Calculated properties

When NiGe (Pnma) is measured, the volume is 13.40 Å³/atom (diffraction). orthorhombic NiGe (space group Pnma) was studied in LDA, where its atomic volume equals 12.8 Å³/atom. Within r2SCAN, tetragonal TlScF4 (space group P4/mmm) is found to have an atomic volume of 17.7 Å³/atom. rhombohedral Nb2Ge3C5 (space group R3m) was studied in PET-OMAD-S (machine-learned potential), where its atomic volume equals 12.8 Å³/atom. As measured, HgI (I4/mmm) at ambient pressure has a volume of 34.92 Å³/atom (150 K, diffraction). moschelite (HgI) (space group I4/mmm) (at 3 GPa) was studied in r²SCAN+D3(BJ), where its atomic volume equals 31.6 Å³/atom.